We ran PBEsol on cubic Al₄MgO₈Zn (F4̄3m) and found that its static dielectric constant is 8.5.
We ran PBEsol on ScInN2 (P-4m2) and found that its static dielectric constant is 12.3.
We ran LDA on alpha-ClCs (Pm3̄m) and found that its static dielectric constant is 7.3. In experiments on ClCs (Pm-3m), the static permittivity is 7.2.
When rhombohedral Al₃BaH₃Si₃Sr₂ (R3) is calculated with LDA (remark: doubtful), the static dielectric constant is 20.1.
When rhombohedral AsCl₆Li (R3̄) is calculated with PBEsol (remark: doubtful), the static dielectric constant is 14.6.
We ran PBEsol on AlBP2 (P3m1) (remark: doubtful) and found that its static dielectric constant is 11.1.
When BaHgO2 (R-3m) is calculated with PBEsol, the static dielectric constant is 8.4.
When cubic HfPtSi (F4̄3m) is calculated with PBEsol, the static dielectric constant is 19.1.
We ran PBEsol on tetragonal AlGa₂NP₂ (I4̄m2) (remark: doubtful) and found that its static dielectric constant is 15.0.
We ran PBEsol on HfNiGe (F-43m) (remark: doubtful) and found that its static dielectric constant is 24.0.
We ran LDA on cubic Li₃Na₅Te₄ (P4̄3m) and found that its static dielectric constant is 8.2.
We ran PBEsol on NaCl-type MgSe and found that its static dielectric constant is 17.2.
When cubic Li₈OSe₃ (Pm3̄m) is calculated with PBEsol, the static dielectric constant is 15.8.
We ran PBEsol on tetragonal Al₂AsInP₂ (I4̄m2) and found that its static dielectric constant is 11.9.
When ZrCoAs (F-43m) is calculated with PBEsol, the static dielectric constant is 26.6.
When hexagonal NaSbSr (P6̄2m) is calculated with PBEsol (remark: doubtful), the static dielectric constant is 17.7.
We ran PBEsol on tetragonal AlGaSb₂ (I4̄2d) (remark: doubtful) and found that its static dielectric constant is 16.1.
When ZrSiC2 (P3m1) is calculated with PBEsol (remark: doubtful), the static dielectric constant is 23.0.
We ran PBEsol on trigonal Ga₂N₃Y (P3m1) and found that its static dielectric constant is 13.1.
We ran PBEsol on tetragonal F₄MgZn (I4₁md) and found that its static dielectric constant is 6.5.
We ran PBEsol on rocksalt CaS (Fm3̄m) and found that its static dielectric constant is 11.6. Measurements on CaS (Fm-3m) find a static permittivity of 9.3.
We ran PBEsol on MgHgS2 (P-4m2) (remark: doubtful) and found that its static dielectric constant is 12.1.
When K4HCl3 (Pm-3m) is calculated with PBEsol, the static dielectric constant is 11.6.
When AgCl₆Cs₂In double perovskite (Fm3̄m) (on the lattice of Cs2AgBiCl6) is calculated with PBEsol (remark: doubtful), the static dielectric constant is 15.2.